Simulation summary

We ran Stillinger-Weber (force field) on HgZn$_3$S$_4$ (mercury zinc sulfide) (Pm) (+3% (010) biaxial strain, out-of-plane dimension fixed) and found that its energy relative to the unstrained cell is 20.53 meV/atom and its mean in-plane stress, positive in tension is 4.863 GPa. We ran PET-OMat-S (machine-learned potential) on Al$_2$Cu intermetallic (P$\bar{3}$m1) (biaxially strained by +1.5% in the (11$\bar{2}$0) plane) (remark: without LO-TO splitting) and found that its top optical phonon is 324 cm⁻¹. We ran rVV10 on GaB$_3$N$_2$As$_2$ (Pmm2) and found that its volume is 14.7 Å³ per atom. We ran r2SCAN meta-GGA on V2N (R-3m) and found that its density of states within about 0.2 eV of the Fermi level is 0.747 states/eV per atom and its mean Fermi velocity is 3.189 10⁵ m/s. We ran r2SCAN meta-GGA on L12 Fe$_3$Pt and found that its volume is 13.1 Å³ per atom. In experiments on it, the volume is 14.49 Å³/atom (diffraction). When BaAl$_2$HfO$_6$ (barium aluminum hafnium oxide) (P4/mmm) is calculated with GGA-PBE, the mean electron mass is 0.54 electron masses. When IrNi$_3$Si$_4$ (iridium nickel silicide) (Pm) is calculated with GGA-PBE, the lattice constant a is 5.260 Å, the lattice constant b is 3.361 Å, the lattice constant c is 5.833 Å, the density is 7.740 g/cm³, the mean distance to the nearest neighbour is 2.324 Å and the β of the conventional cell is 90.02 °. We ran rev-vdW-DF2 on WMoTe$_4$ (tungsten molybdenum telluride) (P$\bar{6}$m2) and found that its bulk modulus is 39 GPa. When TaO$_2$F (P4$_2$/mmc) (biaxially strained by -1.5% in the (001) plane) is calculated with GGA-PBE, the lattice constant a is 3.918 Å, the lattice constant c is 7.780 Å, the density is 6.450 g/cm³, the mean distance to the nearest neighbour is 1.952 Å, the shortest distance from O to its first shell of neighbours is 1.945 Å and the longest distance from O to its first shell of neighbours is 1.959 Å. When Co2Pd (Immm) (-1.5% biaxial strain in the (001) plane) is calculated with GGA-PBEsol, the lattice constant a is 2.551 Å, the lattice constant b is 3.443 Å, the lattice constant c is 8.039 Å, the density is 10.55 g/cm³, the mean distance to the nearest neighbour is 2.463 Å and the shortest distance from Pd to its first shell of neighbours is 2.551 Å. When CdZn$_3$SeTe$_3$ (P3m1) is calculated with GGA-PBEsol, the lattice constant a is 4.273 Å, the lattice constant c is 14.15 Å, the density is 5.716 g/cm³, the mean distance to the nearest neighbour is 2.604 Å, the shortest distance from Te to its first shell of neighbours is 2.616 Å and the longest distance from Te to its first shell of neighbours is 2.743 Å. When Co3Pd (P-3m1) is calculated with PET-OMat-S (machine-learned potential), the bulk modulus is 177 GPa. We ran MACE-MPA-0 (machine-learned potential) on AgRuOS (R3m) (remark: without LO-TO splitting) and found that its top optical phonon is 305 cm⁻¹. When monoclinic InAlGa2S6 (Cm) is calculated with DFT-LDA, the energy of formation is -0.87 eV per atom. When NiPt intermetallic (P2) is calculated with LDA (VWN), the computed band gap is 0.00 eV. Experiment gives Pt0.5Ni0.5 (alloy, disordered fcc, Fm-3m) a band gap of 0 eV (a metal, no gap). When wurtzite ZnO (P6$_3$mc) (biaxially strained by +1.5% in the (0001) plane) is calculated with HSE06@PBE, the computed band gap is 2.58 eV. Experiment gives unstrained ZnO (wurtzite, P63mc) a band gap of 3.37 eV. When a sheet of C (+2% uniaxial strain in its plane, at right angles to a shortest lattice vector) is calculated with PET-OMAD-S (machine-learned potential), the energy relative to the unstrained cell is 10.63 meV/atom and the uniaxial stress, positive in tension is 6.439 N/m. When Cd$_3$HgSe$_3$Te (P3m1) is calculated with HSE06 hybrid DFT, the computed band gap is 0.52 eV. When VWN$_2$Se$_2$ (P4/mmm) is calculated with GGA-PBE (remark: doubtful: the average over energy may be far from the value at the Fermi level itself, and can even change the other way), the density of states within about 0.2 eV of the Fermi level is 0.625 states/eV per atom and the spin polarisation near the Fermi level is 22.03 %. When Al$_2$O$_3$ (aluminum oxide) (R$\bar{3}$) (biaxially strained by -0.8% in the (0001) plane) is calculated with GGA-PBEsol, the strain normal to the (0001) plane is 0.375 %. When WIrO4 (Pmmm) is calculated with r2SCAN meta-GGA (remark: doubtful: it includes the strain energy of another functional's geometry), the energy of formation is -1.44 eV per atom. When SiSn (F$\bar{4}$3m) (+2% axial strain along [111] at fixed cross-section) is calculated with PET-OMat-S (machine-learned potential) (remark: without LO-TO splitting), the top optical phonon is 330 cm⁻¹. When 3C-SiC is calculated with Tersoff (force field), the energy relative to the P63mc (form 1) structure is 0.00 meV/atom. We ran PET-OMat-S (machine-learned potential) on Fe$_5$Ni intermetallic (C2/m) (+2.4% [010] uniaxial strain) and found that its energy relative to the unstrained cell is 1.535 meV/atom and its uniaxial stress, positive in tension is 1.718 GPa.